- K2LaNb5O15 [P4/mbm]: DFT-HSE06 theoretical band gap 3.34 eV
- FePt₂Ni₄ [#12]: DFT-HSE06 (remark: doubtful: it includes the strain energy of another functional's geometry) formation energy -0.24 eV/atom
- Ru2Ni2Cu2AlGa [P4mm]: DFT (LDA) density of states within about 0.2 eV of the Fermi level 0.989 states/eV per atom
- ordered Hg₀.₃₇₅Mg₀.₆₂₅S₀.₈₇₅Se₀.₁₂₅ [#156], ε_biax = +2% in the (0001) plane, all other strains zero: SevenNet-l3i5 (machine-learned potential) energy relative to the unstrained cell 7.150 meV/atom, mean in-plane stress, positive in tension 2.198 GPa
- TiV₅ [#65]: rev-vdW-DF2 volume 13.7 Å³/atom
- ScSiSe3 [R-3]: HSE06+D3 theoretical band gap 2.09 eV
- LiAuH2S2 [Pm]: DFT-PBEsol formation energy -0.34 eV/atom
- La₂HfRh₄Ge₃ [#115], biaxially strained by +2% in the (100) plane: r²SCAN+rVV10 density of states within about 0.2 eV of the Fermi level 0.505 states/eV per atom
- Eu2H3Cl [P-3m1], +2.4% biaxial strain in the (0001) plane, other dimensions held: DFT-PBEsol magnetic moment 2.33 μB/atom
- Ag₄Cu₃Al [#139], [001] axis strained uniaxially by +1.2%: DFT-PBEsol density of states within about 0.2 eV of the Fermi level 0.289 states/eV per atom, energy relative to the unstrained cell 0.433 meV/atom, uniaxial stress, positive in tension 0.815 GPa
- MgAu₂In [#225]: PET-OMat-S (machine-learned potential) shear modulus (Hill average) 16.14 GPa, Young's modulus (Hill average) 45.43 GPa, elastic constant C11 90.84 GPa, elastic constant C12 76.95 GPa, elastic constant C44 28.07 GPa, Poisson's ratio (Hill average) 0.407
- Hf₂Zr₃N₄ [#164]: SevenNet-l3i5 (machine-learned potential) elastic constant C44 91.96 GPa, Poisson's ratio (Hill average) 0.306, longitudinal speed of sound in a polycrystal 6.059 km/s, transverse speed of sound in a polycrystal 3.201 km/s, elastic Debye temperature 448.8 K
- Ba₆FeCoC₈ [#2]: DFT-r2SCAN density of states within about 0.4 eV of the Fermi level 0.382 states/eV per atom, spin polarisation near the Fermi level -14.36 %, largest spin moment on one atom 1.781 μB
- Mn₂NiO₈ [#147], uud spin arrangement: DFT-HSE06 largest spin moment on one atom 1.561 μB
- ZnN₆ [#14]: PET-OMat-S+D3(BJ) (machine-learned potential) volume 14.1 Å³/atom
- Ni₂Mo₃O₈ [#186], biaxially strained by -1% in the (0001) plane: DFT-HSE06 (remark: doubtful: a label or description may not fit the structure that was computed) largest spin moment on one atom 1.722 μB [experimental value: unstrained Ni2Mo3O8 (hexagonal, polar honeycomb M2Mo3O8 type, P63mc): ordered moment = 1.1 μB (single crystal, for Ni, 2 K, single-crystal neutron diffraction)]
- Pb₆CdSnSe₈ [#10], [100] axis strained by -1.5%, remaining dimensions unchanged: DFT-HSE06 theoretical band gap 0.38 eV
- MnFe3Pd3Ni [Pmm2], +0.8% biaxial strain in the (001) plane: DFT-r2SCAN volume 13.6 Å³/atom
- Hf₂MoSe₃Te₃ [#156]: rev-vdW-DF2 theoretical band gap 0.00 eV
- ZnSnAsP [#24], [100] axis strained uniaxially by +2.4%: DFT-PBEsol volume 23.8 Å³/atom
- Sc₄IrCu₃ [#123]: DFT-HSE06 density of states within about 0.4 eV of the Fermi level 0.500 states/eV per atom
- Al₂NP [#160]: rev-vdW-DF2 formation energy -0.77 eV/atom
- ZrPt₂Cu [#139]: DFT-r2SCAN density 14.42 g/cm³, mean distance to the nearest neighbour 2.799 Å, lattice constant a 4.006 Å, lattice constant c 7.821 Å, mean distance from the Pt site to its 12 nearest neighbours 2.810 Å
- RbCaH3 [Pm-3m], +1.6% biaxial strain in the (001) plane: DFT-r2SCAN volume 18.9 Å³/atom [experimental value: unstrained RbCaH3 (Pm-3m): volume = 18.80 Å³/atom (diffraction)]